Simulation summary

mBEEF run on Ca₂CdO₃ [No. 164], at the lattice parameters of Sr₂CdO₃ finished: calculated direct band gap = 2.432 eV
SevenNet-0+D3(BJ) (machine-learned potential) run on Hf₂SnS₅Se [No. 156] (remark: without LO-TO splitting) finished: highest phonon wavenumber at q = 0 (without LO–TO splitting) = 333 cm⁻¹
GGA-PBEsol run on FeCoAl₂ [No. 225], at 5 gigapascals finished: B_0 = 216 GPa
rev-vdW-DF2 run on Mg₂ScPd₃ [No. 123], +3% uniaxial strain parallel to [110] (remark: doubtful) finished: elastic strain energy = 5.817 meV/atom
AM05 run on Ti₄CN₃ [No. 65] finished: mean atomic volume = 9 Å^3/atom
HISS run on chalcopyrite CdSnAs₂, +3% [110] uniaxial strain, lateral dimensions fixed finished: calculated band gap E_g = 0.5 eV; vs experiment: unstrained CdSnAs2 (chalcopyrite, I-42d): band gap 0.23 eV (infrared absorption)
optB88-vdW run on CaPbScIn [No. 216] finished: minimum optical phonon frequency ω_min at the Γ point (imaginary modes negative) = 93.17 cm⁻¹
HSE run on ZnSbTe [Pmn21] finished: ΔH_f = -0.1 eV per atom
GGA-PBEsol run on LaTeF [No. 129] finished: ΔH_f = -2.7 eV per atom
GGA-PBEsol run on tetragonal WO₃ [No. 130], +1.5% uniaxial strain parallel to [110] finished: calculated band gap E_g = 0.7 eV; vs experiment: unstrained WO3 (P21/c): band gap 2.7 eV (indirect)
r²SCAN run on Sn2O3 [R-3] finished: ΔH_f = -1.6 eV per atom
r²SCAN run on Zn₅Cu₄ [No. 139], at the lattice parameters of Au₅Cu₄ finished: minimum optical phonon frequency ω_min at the Γ point (imaginary modes negative) = 36.06 cm⁻¹